cubic Mn (Im-3m, No. 229)
functional: DFT (PBE)
remark: not the ground state
volume per atom: 11.0 Å³/atom
experiment: Mn (I-43m): volume = 12.21 Å³/atom (298 K, diffraction)

tetragonal Ga3As2Sb (I-4m2, No. 119)
functional: PBE+D3
volume per atom: 25.5 Å³/atom

orthorhombic VOCl (Pmmn, No. 59), (001) biaxial strain, ε = -2.4%
functional: rev-vdW-DF2
volume per atom: 15.8 Å³/atom
experiment: unstrained VOCl (Pmmn): volume = 16.44 Å³/atom (diffraction)

monoclinic ordered Ga0.875Al0.125P0.375As0.625 (Cm, No. 8), (001) biaxial strain, ε = -0.8%
functional: PET-OMAD-S+D3(BJ) (machine-learned potential)
volume per atom: 20.9 Å³/atom

TiSnO4 (P63mc)
functional: MACE-MPA-0+D3(BJ) (machine-learned potential)
volume per atom: 27.2 Å³/atom

orthorhombic Cr2Co3O8 (chromium cobalt oxide) (Cmce, No. 64)
functional: PBE+U
volume per atom: 11.0 Å³/atom

monoclinic intermetallic Ag2In (Cm, No. 8), (001) biaxial strain, ε = +1.2%
functional: r2SCAN meta-GGA
volume per atom: 19.3 Å³/atom

hexagonal TaMoS4 (tantalum molybdenum sulfide) (P-6m2, No. 187)
functional: DFT-LDA
volume per atom: 17.5 Å³/atom